| crystal | symmetry | case | functional | remark | result | experiment |
|---|---|---|---|---|---|---|
| Nb<sub>2</sub>Pd<sub>3</sub>Se<sub>8</sub> | Pbam | -1% (001) biaxial strain | DFT-r2SCAN | - | hole mass (harmonic mean over directions) 0.714 m_e; energy relative to the unstrained cell 0.951 meV/atom; mean in-plane stress, positive in tension -0.549 GPa | - |
| BaLi<sub>2</sub>S<sub>2</sub> | P-3m1 | - | PBE+D3(BJ) | - | hole mass (harmonic mean over directions) 0.631 m_e | - |
| HgMgS2 | Cm | - | DFT-PBE | - | mean electron effective mass 0.14 m_e | - |
| AgGaOS | P3m1 | at 7.5 GPa | DFT-r2SCAN | - | density of states within about 0.2 eV of the Fermi level 0.310 states/eV per atom | - |
| Cd<sub>5</sub>HgS<sub>5</sub>Se | P31m | - | Stillinger-Weber (force field) | - | bulk modulus 61 GPa | - |
| ilmenite-type magnesium metagermanate | - | - | DFT-PBEsol | - | calculated band gap 3.59 eV | MgGeO3 (Pbca): optical gap 5.68 eV (polycrystal, 295 K, diffuse reflectance) |
| SnO | Pmn21 | -2.4% biaxial strain in the (010) plane | DFT (LDA) | - | energy relative to the unstrained cell 6.008 meV/atom; mean in-plane stress, positive in tension -2.394 GPa | - |
| Zr2NbCN2 | P-3m1 | - | DFT-PBE | - | calculated band gap 0.00 eV | - |
| AlBGa<sub>2</sub>P<sub>4</sub> | Cm | - | LAK | - | calculated band gap 1.50 eV | - |
| rock-salt scandium phosphide | - | - | MACE-MPA-0 (machine-learned potential) | - | shear modulus (Hill average) 73.77 GPa; Young's modulus (Hill average) 178.2 GPa; elastic constant C11 239.6 GPa; elastic constant C12 32.59 GPa; elastic constant C44 58.65 GPa; Poisson's ratio (Hill average) 0.208 | - |
| Ru3Pd2Ge2Si3 | Cmmm | - | DFT-PBEsol | doubtful | density of states within about 0.2 eV of the Fermi level 0.315 states/eV per atom | - |
| ordered InP<sub>0.5</sub>Sb<sub>0.5</sub> | P3m1 | -2.4% (10-10) biaxial strain | DFT-PBEsol | - | lattice constant c 7.027 Å; density 5.522 g/cm³; mean distance to the nearest neighbour 2.588 Å; shortest distance from In to its first shell of neighbours 2.519 Å; longest distance from In to its first shell of neighbours 2.773 Å; strain normal to the (10-10) plane 2.072 % | - |
| AgLiH2O2 | Pm | at 4 GPa | RPBE | doubtful: the gap is so narrow that the bands may be crossed or inverted | calculated smallest direct gap 2.088 eV | - |
| S<sub>6</sub>TiZr<sub>2</sub> | Immm | - | MACE-MPA-0 (machine-learned potential) | doubtful: it relaxed to a cell whose proportions differ from the given one's by over 8% | shear modulus (Hill average) 14.69 GPa; Young's modulus (Hill average) 42.08 GPa | - |
| ordered Ge<sub>0.5</sub>Si<sub>2.5</sub>N<sub>4</sub> | I-4 | - | DFT-PBEsol | - | calculated band gap 3.46 eV | - |
| GeS<sub>4</sub>Sb<sub>2</sub> | I-4m2 | - | LAK | doubtful: it includes the strain energy of another functional's geometry | formation energy -0.10 eV/atom | - |